First-principles data

compound  symmetry  method  remark  result  experiment
SnBe₁₃Te₁₄  P3m1  HSE06  -  computed least direct gap 2.47 eV  -
NiAs-type MgTe  -  HSE06  -  computed least direct gap 2.82 eV  MgTe (F-43m): band gap = 3.5 eV (quoted in the Experimental column of Table 1)
Be₂MgS₃  Cmc2₁  HSEsol  -  computed least direct gap 4.88 eV; density 2.33 g/cm³; energy above competing phases 51 meV/atom  -
Al₂ZnGeSb₄  I4̄2m  HSE06  -  computed least direct gap 1.08 eV  -
Li₃Na₃As₂  P2₁/m  HSE06  -  computed least direct gap 1.33 eV  -
GaAgI₄  I4̄  r2SCAN  -  computed least direct gap 2.83 eV  -
Sn₂CuIrHf₂  I4̄2d  HSE06  -  computed least direct gap 0.71 eV; density 11.53 g/cm³; energy above competing phases -98 meV/atom  -
Ca₃Si₂O₄C₃N₆  P3̄1m  PBE0  -  computed least direct gap 5.51 eV; density 2.33 g/cm³; energy above competing phases 85 meV/atom  -
InTmN₂  R3̄m  r²SCAN+rVV10  4f levels left out  computed least direct gap 2.41 eV  -
wurtzite ZnO  P63mc  HSE06  -  computed least direct gap 2.51 eV; density 5.66 g/cm³; energy above competing phases -961 meV/atom  band gap = 3.4 eV (0 K), density = 5.7 g/cm³ (wurtzite, 300 K)
Ti₃Sm₄O₁₂  R3̄  HSE06  4f levels left out  computed least direct gap 4.52 eV  -
ZnMgSi₂P₄  C2  r²SCAN+rVV10  -  computed least direct gap 1.56 eV  -
Ca4SbBr5  C2/m  HSE06  -  computed least direct gap 2.06 eV  -
Li2CuSb  F-43m  HSE06  -  computed least direct gap 1.93 eV  -
Cr2ZrVO6  R3  HSE06  -  computed least direct gap 2.43 eV  -
TaHf₁₂CoBa₁₄O₄₂  P3m1  HSE06  -  computed least direct gap 4.47 eV; computed band gap with spin-orbit coupling 4.40 eV  -
CuCl₂  Pbca  HSE06  -  computed least direct gap 2.77 eV  -
K2BiTaO6  Fm-3m  HSE06  -  computed least direct gap 2.38 eV; density 7.01 g/cm³; energy above competing phases 44 meV/atom  -
La2YGa2Al3O12  I41/acd  HSE06  -  computed least direct gap 5.48 eV; computed band gap with spin-orbit coupling 5.47 eV  -
Na4Sn2Sb2IBr  R3m  HSE06+D3  -  computed least direct gap 1.87 eV; density 4.49 g/cm³; energy above competing phases 27 meV/atom  -
ZnCdO₂  P4̄m2  HSE06  -  computed least direct gap 1.47 eV; density 6.24 g/cm³; energy above competing phases 47 meV/atom  -
NaCl-type RaS  -  HSE06  -  computed least direct gap 3.34 eV  -
VNb₃Al₈Li₄N₁₆  P2₁  r2SCAN  -  computed least direct gap 2.73 eV  -
Cs2SnI6  Fm-3m  HSE06  -  computed least direct gap 0.77 eV  -